DFT results

Formula  Symmetry  Case  Functional  Remark  Calculated minimum vertical band gap [eV]  lab value
8H-SiC  -  -0.8% biaxial strain in the (0001) plane  DFT (PBE)  -  2.845  unstrained SiC (3C, F-43m): smallest direct gap = 6.0 eV (298 K)
Ga5AlP6  P3m1  +0.5% biaxial strain in the (0001) plane  AM05  -  1.208  -
ordered Ge0.5Sn0.5O2  Pmn21  -  r2SCAN meta-GGA  -  1.669  -
orthorhombic tridymite (SiO2)  C2221  -1.2% biaxial strain in the (001) plane  DFT (PBE)  -  5.587  unstrained SiO2 (P42/mnm): optical gap = 8.75 eV (single crystal, 290 K, optical absorption threshold)
CsKTeCl6  F-43m  -  DFT (PBEsol)  -  2.800  -
SnSSe  R3m  -  r2SCAN+rVV10  -  0.565  -
hexagonal Ge2Sb2Te5  P-3m1  at 1.5 GPa  PBE0  -  0.911  Ge2Sb2Te5 (hexagonal, P-3m1) at ambient pressure: optical gap = 0.5 eV
InGa2AlO6  Cm  +1.6% biaxial strain in the (001) plane, other dimensions held  DFT (PBEsol)  -  2.092  -
Ba2TiSnO6  Fm-3m  at 4 GPa  DFT-LDA  -  3.157  -
ordered MoSe1.5Te0.5  P3m1  +0.8% biaxial strain in the (0001) plane  DFT-LDA  -  1.030  MoSe1.5Te0.5 (alloy, P63/mmc): optical gap = 1.42 eV (1 layer, photoluminescence peak)
B2NAs  P-4m2  -1% uniaxial strain along [001]  HSEsol  -  0.632  -
WZ InP  -  -  SCAN  -  1.057  InP (P63mc): band gap = 1.42 eV (nanostructure, 300 K, photoluminescence)
ordered Sn0.5Ge0.5Se2  -  atomically thin sheet  r2SCAN meta-GGA  -  0.648  -
GeSi2N4  Cc  -1% uniaxial strain along [001]  DFT (PBEsol)  -  3.510  -
LiGaS2  P21  +2.4% uniaxial strain along [100]  HSE06@PBE  -  3.413  unstrained LiGaS2 (Pna21): band gap = 4.15 eV
Al3PAs2  Imm2  on the lattice of Ga3PAs2  r2SCAN meta-GGA  -  1.922  -
BiSBr  -  atomically thin sheet, -1.5% biaxial strain in its plane  HSEsol  doubtful: the k-points may have missed a band edge, or a crossing of bands  2.621  -
KAg2AuO2  Imm2  -  r2SCAN+D4  doubtful: the gap is so narrow that the bands may be crossed or inverted  0.163  -
CdZnSi2S6  R3  -  HSE06@PBE  -  2.454  -
BaSrTi2O6  P4mm  +2.4% uniaxial strain along [100], other dimensions held  PBE0  -  4.470  BaSrTi2O6 (alloy, Pm-3m): smallest direct gap = 3.96 eV (film, optical transmittance)
Zn2SnGeO6  R3  +1.2% biaxial strain in the (0001) plane  GLLB-SC  -  4.014  -
CrO3  Ama2  -  vdW-DF2  -  1.992  optical gap = 2.0 eV
SrCaAsCl  Pmmm  -  r2SCAN meta-GGA  -  0.456  -
KCl  -  -  HSEsol  -  6.483  band gap = 8.5 eV (NaCl type)